Computed values

Q: What does DFT-PBEsol give for strontium copper oxychloride (space group I4/mmm, No. 139) (+2% [110] uniaxial strain)?
A: The volume is 17.4 Å³ per atom.
Experiment gives unstrained Sr2CuO2Cl2 (I4/mmm) a volume of 17.63 Å³/atom (diffraction).

Task: estimate the rev-vdW-DF2 result for ReWS4 (space group R3m, rhombohedral).
Answer: volume 17.8 Å³ per atom

Q: What does DFT-PBEsol give for Cd$_5$S$_2$SeTe$_2$ (space group R-3m, No. 166)?
A: The volume is 23.1 Å³ per atom.

Task: estimate the DFT-HSE06 result for Hg$_2$MgSTe$_2$ (space group Cm, No. 8) (at a pressure of 2 GPa).
Answer: volume 29.9 Å³ per atom

Q: What does rev-vdW-DF2 give for SrIn2O4 (space group I4/mmm)?
A: The volume is 14.0 Å³ per atom.
Experiment gives SrIn2O4 (Pnma) a volume of 13.10 Å³/atom (diffraction).

Task: estimate the PET-OMat-S+D3(BJ) (machine-learned potential) result for silica (space group P6$_2$22, No. 180).
Answer: volume 13.8 Å³ per atom
As measured, it has a volume of 13.23 Å³/atom (diffraction).

Task: estimate the CHGNet 0.3.0 (machine-learned potential) result for NiPt (space group Pmmn, No. 59) (+1% [001] uniaxial strain).
Answer: volume 13.4 Å³ per atom

Task: estimate the SG4 result for BeMgP$_4$PbSn (space group I-4, No. 82).
Answer: volume 22.4 Å³ per atom

Q: What does DFT-HSE06 give for Gd2S3-type yttrium oxide (-3% [010] uniaxial strain)?
A: The volume is 12.5 Å³ per atom.
When unstrained Y2O3 (Ia-3) is measured, the volume is 14.90 Å³/atom (295 K, diffraction).

Task: estimate the SOGGA result for Hg$_4$SeTe$_4$Zn (space group I-4m2, No. 119) ((001) biaxial strain, ε = +1%).
Answer: volume 31.8 Å³ per atom

Q: What does DFT-r2SCAN give for PdPt$_5$Ta$_4$ (space group P4/mmm, No. 123) (+4.5% [100] uniaxial strain)?
A: The volume is 16.2 Å³ per atom.

Task: estimate the r2SCAN+D3(BJ) result for Hf3 S1 Se1 Te4 (space group P3m1, no. 156) (+0.8% isotropic strain within the (0001) plane).
Answer: volume 28.7 Å³ per atom

Task: estimate the DFT-PBEsol result for BiCaPSr$_2$ (space group P4/mmm, No. 123) (at a pressure of 6 GPa).
Answer: volume 30.6 Å³ per atom

Q: What does GFN1-xTB (tight binding) give for ordered W$_{0.75}$Mo$_{0.25}$S$_2$ (space group Imm2, No. 44) (at a pressure of 2 GPa)?
A: The volume is 16.6 Å³ per atom.

Task: estimate the MACE-MPA-0 (machine-learned potential) result for HfRb$_4$Se$_4$ (space group I-42m, No. 121) ((001) biaxial strain, ε = +2.25%).
Answer: volume 52.0 Å³ per atom

Q: What does AM05 give for Cu2CdSnTe4 (space group I-42m)?
A: The volume is 30.4 Å³ per atom.

Q: What does LAK give for Be2Si (space group Fm-3m)?
A: The volume is 12.3 Å³ per atom.

Task: estimate the DFT-PBEsol result for UGa (space group Cmmm) (started as Cmcm).
Answer: volume 19.0 Å³ per atom
Experiment gives UGa (Cmcm) a volume of 21.03 Å³/atom (diffraction).

Q: What does DFT-PBEsol give for Pt$_5$Ta$_4$ (space group I4/mmm, No. 139)?
A: The volume is 16.0 Å³ per atom.

Task: estimate the PBEsol+D3(BJ) result for Pb3Be3S2Se4 (space group Cm) (-1.5% uniaxial strain along [010]).
Answer: volume 22.8 Å³ per atom

Q: What does DFT-r2SCAN give for Au$_3$In$_2$Ni$_4$ (space group C2/m, No. 12) ((001) biaxial strain, ε = +2%)?
A: The volume is 15.1 Å³ per atom.

Q: What does BEEF-vdW give for GeNi$_2$Pd$_2$Ti (space group P4mm, No. 99)?
A: The volume is 14.5 Å³ per atom.

Q: What does rVV10 give for C$_7$H$_6$N$_4$S$_3$ (space group P-1, No. 2) (remark: doubtful: the cell isn't fully relaxed)?
A: The volume is 11.8 Å³ per atom.
In experiments on it, the volume is 12.04 Å³/atom (100 K, diffraction).

Q: What does DFT-PBEsol give for CuNiPt (space group P3m1, No. 156)?
A: The volume is 12.6 Å³ per atom.

Q: What does DFT-r2SCAN give for CuFe$_2$Nb$_3$ (space group P4/mmm, No. 123)?
A: The volume is 14.7 Å³ per atom.

Task: estimate the SOGGA11 result for H$_4$PdSr$_2$ (space group I4/mmm, No. 139).
Answer: volume 15.9 Å³ per atom

Q: What does PET-OMAD-S (machine-learned potential) give for In2AlBN4 (space group R3m)?
A: The volume is 11.8 Å³ per atom.

Q: What does DFT-r2SCAN give for CdMgY$_6$Zn$_4$ (space group P4/mmm, No. 123)?
A: The volume is 24.0 Å³ per atom.

Task: estimate the rev-vdW-DF2 result for Sb2O3 (space group P21/m).
Answer: volume 17.5 Å³ per atom
When Sb2O3 (Fd-3m) is measured, the volume is 17.10 Å³/atom (diffraction).

Task: estimate the DFT (LDA) result for S$_4$Se$_2$Sn$_2$Ti (space group P3m1, No. 156).
Answer: volume 21.3 Å³ per atom

Q: What does PET-OMat-S (machine-learned potential) give for MoSiZr (space group Pnma, No. 62)?
A: The volume is 17.0 Å³ per atom.

Q: What does MACE-MPA-0 (machine-learned potential) give for CoNiPt$_6$ (space group I4/mmm, No. 139)?
A: The volume is 14.6 Å³ per atom.